{"formula": "ordered WSe1.75Te0.25", "sg": "No. 8", "case": "-0.8% strain applied along the [010] axis", "xc": "GFN1-xTB (tight binding)", "V/N [Å^3/atom]": 18.8}
{"formula": "In3Sc2YN6", "sg": "No. 12", "case": "+0.8% strain applied along the [010] axis", "xc": "PBEsol", "V/N [Å^3/atom]": 12.5}
{"formula": "bcc tantalum", "xc": "r²SCAN", "V/N [Å^3/atom]": 18.1, "lab value": "volume 18.06 Å³/atom (diffraction)"}
{"formula": "TiNiGe2", "sg": "Pmn21", "xc": "PBE", "V/N [Å^3/atom]": 15.2}